Computed values

At the HSE06 hybrid DFT level, Zn(OH)2·H2O [Cc] shows a theoretical Eg^dir of 5.42 eV.
According to HSE06 hybrid DFT, ZnMoO4 [C2/m] has a theoretical Eg^dir of 4.47 eV and a bandgap calculated with spin–orbit coupling (SOC) of 4.45 eV. When ZnMoO4 (P2/c) is measured, the optical gap is 3.17 eV (at an unstated temperature, by optical absorption, on a powder of microcrystals). When ZnMoO4 (wolframite, P2/c) is measured, the band gap is 3.22 eV.
According to HSE06 hybrid DFT, YWMoO6 [P312] has a theoretical Eg^dir of 1.93 eV and a bandgap calculated with spin–orbit coupling (SOC) of 1.79 eV.
According to HSE06 hybrid DFT, Be2 Mg1 O3 [R3m, #160] has a theoretical Eg^dir of 6.47 eV, a density ρ of 3.13 g/cm^3 and a decomposition energy ΔEd (compound minus competing phases) of 197 meV/atom.
At the HSE06 hybrid DFT level, VO [P63/mmc] shows a theoretical Eg^dir of 3.50 eV.
At the HSE06 hybrid DFT level, Ba3 S3 Sb1 Sc1 Te1 [P-3, #147] shows a theoretical Eg^dir of 1.40 eV.
At the HSE06 hybrid DFT level, InO [I4/mmm] shows a theoretical Eg^dir of 1.64 eV and a bandgap calculated with spin–orbit coupling (SOC) of 1.64 eV.
At the r2SCAN meta-GGA level, Hf1 O8 Sn3 [Immm, #71] shows a theoretical Eg^dir of 2.49 eV.